| compound | space group | system | measured | functional | remark | result |
|---|---|---|---|---|---|---|
| In6GaAs6Sb | R3m | - | - | PET-OMAD-S (machine-learned potential) | - | compression modulus 52 GPa |
| D03 Cu3Sn | - | at 12 GPa | - | DFT-LDA | - | density of states within about 0.2 eV of the Fermi energy 0.199 states/eV per atom; ⟨vF⟩ 12.86 10⁵ m/s |
| ordered Cd0.5Zn0.5Se0.75Te0.25 | C2 | -1% biaxial strain in the (001) plane | - | HSE06 hybrid DFT | - | unit-cell edge length a 13.21 angstrom; unit-cell parameter b 5.984 angstrom; lattice constant c 6.108 angstrom; calculated density 5.527 g cm⁻³; average nearest-neighbor distance ⟨dNN⟩ 2.536 angstrom; shortest center-to-vertex distance in the Zn coordination polyhedron 2.466 angstrom |
| Kr | Fm-3m | - | - | DFT-LDA | doubtful | hole conductivity effective mass (directional harmonic mean) 1.353 m_e |
| KAg2PSe4 | I222 | - | - | r2SCAN meta-GGA | - | hole conductivity effective mass (directional harmonic mean) 0.371 m_e |
| cubic BaTiO3 | Pm-3m | - | BaTiO3 (P4mm): formation enthalpy -1653 kJ/mol (298 K) | HSE06 hybrid DFT | - | enthalpy of formation -3.3 eV per atom |
| CaLa5S8 | I-4 | - | - | r2SCAN meta-GGA | - | compression modulus 72 GPa |
| ordered CdS0.8Te0.2 | I-4 | - | - | SevenNet-0 (machine-learned potential) | - | compression modulus 45 GPa |
| C15 ScCo2 | - | - | volume 13.63 Å³/atom (diffraction) | HSE06 hybrid DFT | doubtful: the cell isn't fully relaxed | mean atomic volume 14 Å³/atom |
| KRuO3 | R-3 | +4.5% biaxial strain in the (0001) plane | - | PBEsol+DMFT | - | calculated band gap Eg 0.0 eV |
| Sn3SSe5 | Cm | - | - | rev-vdW-DF2 | - | enthalpy of formation -0.4 eV per atom |
| FeTl5Cd | Ama2 | - | - | r2SCAN meta-GGA | - | net magnetization 0.4 μB/atom |
| Pb3In2O5Se | P4/mmm | - | - | r2SCAN meta-GGA | doubtful: the cell is unstable against strain in DFT | C11 163.6 GPa; C12 120.0 GPa; C13 67.20 GPa; C33 98.24 GPa; C44 -131.4 GPa |
| SrI2 | P6_3/mmc | - | SrI2 (Pbca): volume 41.45 Å³/atom (diffraction) | WC | - | mean atomic volume 36 Å³/atom |
| Ti3PtS8 | R-3m | - | - | GW (G0W0@HSE06) | - | calculated band gap Eg 1.0 eV |
| CrPd5Cu2 | I4/mmm | - | - | BEEF-vdW | not the ground state | density of states within about 0.2 eV of the Fermi energy 1.108 states/eV per atom; spin polarization near the Fermi level 42.71 %; maximum local spin moment 3.206 μB |
| Nb3VAs4Te4 | C2 | at 4 GPa | - | DFT (PBEsol) | - | mean atomic volume 19 Å³/atom |
| C5BCl2MnO5 | Fdd2 | at 1 GPa | - | HSE06+D3 | - | largest O–ligand distance in the first coordination shell 1.142 angstrom; ΔV/V -8.617 % |
| Pd2Co3Pt2Ni | I-4m2 | -1.5% biaxial strain in the (100) plane | - | DFT (PBEsol) | doubtful: the cells may differ in a second way, such as a distortion that only some of them made, so their differences needn't come from the stated change | density of states within about 0.2 eV of the Fermi energy 1.176 states/eV per atom |
| H4GeNI3 | R3 | - | - | rev-vdW-DF2 | doubtful: it relaxed to a cell whose proportions differ from the given one's by over 8% | calculated lowest direct bandgap 1.044 eV |
| PdNiSn4 | P4/mmm | - | - | DFT-LDA | - | calculated band gap Eg 0.0 eV |
| C10H6Se2 | P-1 | at 1.5 GPa | - | DFT-LDA | - | hole conductivity effective mass (directional harmonic mean) 1.781 m_e |
| TiMo5Ir2 | P-4m2 | - | - | MS2 | doubtful: it includes the strain energy of another functional's geometry | enthalpy of formation -0.2 eV per atom |
| ordered Hg0.5Mg0.5Se0.5Te0.5 | R3m | - | - | vdW-DF-cx | doubtful: the gap is so narrow that the bands may be crossed or inverted | calculated band gap Eg 0.1 eV |
| Ag6GeSO8 | I4_1/amd | +1% biaxial strain in the (001) plane, other dimensions held | - | DFT (PBEsol) | - | energy difference ΔE with respect to the unstrained lattice 1.110 meV atom⁻¹; mean biaxial stress (tension positive) 1.726 GPa |
| MgLa2 | I4/mmm | - | - | HSE03 | - | calculated band gap Eg 0.0 eV |
| Ba3Sc2Cr2As2O5 | I4/mmm | -2% biaxial strain in the (100) plane | - | r2SCAN meta-GGA | - | mean atomic volume 18 Å³/atom |
| Ca2AlNbO6 | Fm-3m | on the lattice of Sr2AlNbO6 | - | SevenNet-l3i5 (machine-learned potential) | - | Voigt–Reuss–Hill shear modulus 82.33 GPa; Young's modulus E in the Hill approximation 208.0 GPa; C11 249.9 GPa; C12 94.64 GPa; C44 85.62 GPa; Poisson's ratio νH in the Hill approximation 0.263 |
| TiNiSi3 | Cmmm | - | - | DFT (PBEsol) | - | minimum optical phonon frequency ω_min at the Γ point (imaginary modes negative) 77.81 cm-1 |
| MnGe | P6/mmm | no spin | - | DFT-LDA | - | mean atomic volume 14 Å³/atom |
| Ti2Ir | I4/mcm | - | - | r2SCAN meta-GGA | - | density of states within about 0.2 eV of the Fermi energy 1.076 states/eV per atom |
| ordered Mg0.25Zn0.75S0.5Te0.5 | R3m | on the lattice of CdZn3S2Te2 | - | r2SCANh | - | calculated lowest direct bandgap 1.479 eV |